Calculations on rhombohedral CsYIn2Br6 [#146] with GGA-PBEsol yield a mass density of 3.923 g/cm^3, a mean nearest-neighbour distance of 2.936 Å, a lattice parameter a of 8.056 Å, a lattice constant c of 21.03 Å and a mean nearest-neighbour distance of Br of 2.790 Å.
Calculations on tetragonal TaPt2Cu [#139] with HSE yield a calculated band gap of 0.00 eV.
With GGA-PBEsol, we obtain for chalcopyrite AgGaS2 (-0.75% strain applied along the [001] axis) (remark: without LO-TO splitting) an ω_max(Γ) of 353 1/cm. In experiments on unstrained AgGaS2 (I-42d), the highest zone-centre phonon is 368.3 cm⁻¹ (E(TO) mode).
Calculations on tetragonal Cs3AuI2 [#139] with N12 yield a θ_D from the mean sound velocity of 85.22 K.
Calculations on tetragonal Mg3BN3 [#123] (-3% (001) biaxial strain, out-of-plane dimension fixed) with mBJ yield a calculated direct band gap of 1.537 eV.
Calculations on tetragonal AgInGa4S4Se4 [#111] (+0.75% shear deformation between [110] and [001]) with r²SCAN yield an E_strained − E_unstrained of 0.078 meV atom⁻¹ and a σ_shear of 0.139 GPa.
Calculations on orthorhombic SrCdCu4O6 [#25] (+3.6% (001) biaxial strain, out-of-plane dimension fixed) with HSE yield a calculated band gap of 0.00 eV.
Calculations on cubic IrRh7 [#225] with PET-MAD-S 1.6 (machine-learned potential) yield a Voigt–Reuss–Hill shear modulus of 156.3 GPa, a VRH-averaged elastic modulus E of 388.7 GPa, a single-crystal elastic constant C11 of 411.4 GPa, a single-crystal elastic constant C12 of 172.6 GPa, a single-crystal elastic constant C44 of 187.2 GPa and a Poisson's ratio (Voigt–Reuss–Hill average) of 0.243.